DFT (PBE) gives CoPtCu [P3m1] (remark: doubtful: it includes the strain energy of another functional's geometry) an energy of formation of 0.1 eV per atom. DFT-LDA predicts that AgCu3Au2Sn2 [Amm2] has a density of states within about 0.2 eV of the Fermi level of 0.273 states/eV per atom. GW (G₀W₀@PBE) gives ZrPtSi [F-43m] (on the lattice of TiPtSi) a calculated smallest direct gap of 2.616 eV. r²SCANh predicts that beta-VLi3O4 ((001) biaxial strain, ε∥ = +1.5%, ε⊥ = 0) has a calculated smallest direct gap of 5.306 eV. When unstrained VLi3O4 (Pmn21) is measured, the optical gap is 3.87 eV (single crystal, UV-visible transmission edge). r²SCAN+D3(BJ) predicts that Ta2NaKS6 [#123] (remark: doubtful) has a density of states within about 0.2 eV of the Fermi level of 0.261 states/eV per atom. DFT (PBEsol) gives Tl2TeCl6 [#225] (under uniaxial strain of +2% in the [001] direction) a hole mass (harmonic mean over directions) of 3.579 m_e. SevenNet-0 (machine-learned potential) gives ScLiBa2O4 [#123] a bulk modulus of 67 GPa. DFT (PBE) predicts that HfV5CN5 [P3m1] has a volume of 9 Å³ per atom. DFT-LDA predicts that Al2SeS [#187] has a calculated smallest direct gap of 2.309 eV. PBEsol+D3 gives a nanosheet of GaInTe2 a hole mass (harmonic mean over directions) of 2.356 m_e. DFT (PBE) predicts that NbTaN2 [#187] ((11-20) biaxial strain, ε∥ = +3%, ε⊥ = 0) (remark: without LO-TO splitting) has a top optical phonon of 570 cm⁻¹. DFT-LDA predicts that ZnSnS2 [#187] has an energy of formation of -0.5 eV per atom.